- Bi1 Sb1 Sn1 Te4, atomically thin sheet: DFT-r2SCAN (remark: doubtful) VBM depth below vacuum 5.2 eV
- aluminium nitride (110) (space group F-43m), thickness t = 9.2 Å: PBE+D3(BJ) VBM depth below vacuum 5.6 eV [measured: AlN (P63mc): ionisation energy 9.5 eV (air-exposed epitaxial film, unchanged after sputter and anneal, synchrotron ARUPS)]
- B2 MgSc: RPBE total density of states (TDOS) at EF 1.291 states/eV per atom, mean magnitude of the group velocity on the Fermi surface 3.179 10⁵ m/s
- ZrOs (space group Pm-3m), (110) surface, 7.0 Å film: DFT-r2SCAN WF 4.5 eV
- silver gallium ditelluride (110) (space group I-42d), thickness t = 6.7 Å: DFT-PBEsol conduction band minimum below the vacuum level 4.5 eV
- Se1 Te1 Zn2 (11-20) (space group P3m1), thickness t = 4.2 Å: HSE06@PBE conduction band minimum below the vacuum level 2.9 eV
- NiAs-type CrTe (space group P63/mmc): DFT (LDA) (remark: doubtful: it includes the strain energy of another functional's geometry) formation energy 0.2 eV atom⁻¹
- Li2 O3 V1 (010) (space group Cc), thickness t = 8.5 Å: DFT-r2SCAN maximum atom-resolved spin moment 1.407 μB
- Al1 As6 Ga3 In2 (space group Pm), neutral Al-on-In antisite defect (Al_In) (site 1 of 2), periodic cell with 24 atoms: HSE06@PBE calculated widest DOS gap near the Fermi level EF 1.058 eV, calculated E_LUMO − E_HOMO 1.058 eV
- HfZrTiN3 (space group Imm2), (010) surface, 4.5 Å film: DFT-PBE surface energy σ 1.4 J/m2
- TiS2 (space group P-3m1), sheet, 1 layer: DFT-r2SCAN (remark: doubtful: the gap is so narrow that the bands may be crossed or inverted) calculated bandgap energy 0.1 eV [measured: TiS2 (P-3m1): band gap 1.0 eV (film, 1 layer, ARPES)]
- theta-aluminum(III) oxide (100), thickness t = 5.8 Å: DFT-PBE surface energy σ 0.6 J/m2 [measured: Al2O3 (phase not stated): mean surface energy 0.905 J/m² (polycrystal)]
- Mo4 S1 Se7 (space group R3m), atomically thin sheet, 1-layer-thick film: PBE+D3(BJ) (remark: doubtful) VBM depth below vacuum 5.3 eV
- silver tetrachloroaluminate (space group C2/m): rev-vdW-DF2 (remark: doubtful: it includes the strain energy of another functional's geometry) formation energy -1.3 eV atom⁻¹
- diamond-cubic germanium (111), 16.4 Å thick hydrogen-passivated film: PBE+SOC conduction band minimum below the vacuum level 4.1 eV
- In1 N3 Sc2 (space group Immm): DFT-PBEsol average volume per atom 12 Å³/atom
- CuO (space group P42/mmc), (101) surface, 7.7 Å film: revPBE+D3(BJ) (remark: doubtful: it includes the strain energy of another functional's geometry) surface energy σ 1.2 J/m2
- Cd2 Zr1 (space group Fd-3m): DFT (LDA) (remark: doubtful) electronic DOS in a window of about ±0.4 eV centered on the Fermi energy 1.057 states/eV per atom
- Bi3 Sb1 Te6 (space group Pm): r2SCAN0 (remark: doubtful: it includes the strain energy of another functional's geometry) Bi2Te3–Sb2Te3 mixing energy (R-3m endmembers as reference) 1.680 meV atom⁻¹
- rock-salt TbSe (space group Fm-3m): DFT-PBE total magnetic moment per atom 2.8 μ_B/atom
- rutile tin(IV) oxide (001) (space group P42/mnm), thickness t = 9.7 Å: DFT-HSE06 calculated bandgap energy 2.0 eV [measured: SnO2 (P42/mnm): band gap 3.5 eV (n-type electrode)]
- V1 Zn3 (space group Pm-3m), Cr substituting for vanadium (Cr_V), 1-in-8 replacement: DFT-PBEsol (remark: doubtful) maximum atom-resolved spin moment 0.975 μB
- Ca2CuO3 (space group Immm): LDA+U electronic DOS in a window of about ±0.2 eV centered on the Fermi energy 0.115 states/eV per atom
- Nb1 V1 (space group Cmmm): DFT-PBE average volume per atom 16 Å³/atom
- Ca1 Ni2 Si2 (100) (space group I4/mmm), thickness t = 7.9 Å: DFT-PBEsol electronic DOS in a window of about ±0.2 eV centered on the Fermi energy 0.553 states/eV per atom
- D022 VPd3 (space group I4/mmm): DFT-PBEsol lattice parameter a 3.814 Å, lattice parameter c 7.703 Å [measured: a = 3.847, c = 7.753 Å (D022)]
- Co1 Rh1 (11-20) (space group P-6m2), thickness t = 5.2 Å: DFT-PBEsol total magnetic moment per atom 1.4 μ_B/atom
- rock-salt zinc monoxide (110), thickness t = 6.0 Å: PBEsol+D3(BJ) (remark: doubtful: the gap is so narrow that the bands may be crossed or inverted) calculated Eg^dir 0.023 eV [measured: bulk ZnO (P63mc): band gap 3.24 eV (powder, diffuse reflectance)]
- BaSrSi4 (space group I-4m2): DFT-PBEsol lattice parameter a 4.497 Å, lattice parameter c 13.92 Å, crystallographic density Dx 3.979 g cm⁻³, mean nearest-neighbor separation 2.634 Å, shortest nearest-neighbor distance 2.310 Å
- spinel dizinc stannate (space group Fd-3m), neutral vacancy on the O sublattice (V_O), relative to the pure elements, supercell of 28 atoms: PBE+D3 (remark: doubtful: it includes the strain energy of another functional's geometry) formation enthalpy 2.5 eV
- L11 NiCu, neutral vacancy on the Ni sublattice (V_Ni), supercell size: 32 atoms, chemical potential limit: Cu-rich: DFT-PBEsol formation enthalpy 1.7 eV
- CsRbAu2Se2, (010) film, about 11 Å thick (on the ordered crystal's own axes): DFT-PBEsol VBM depth below vacuum 4.0 eV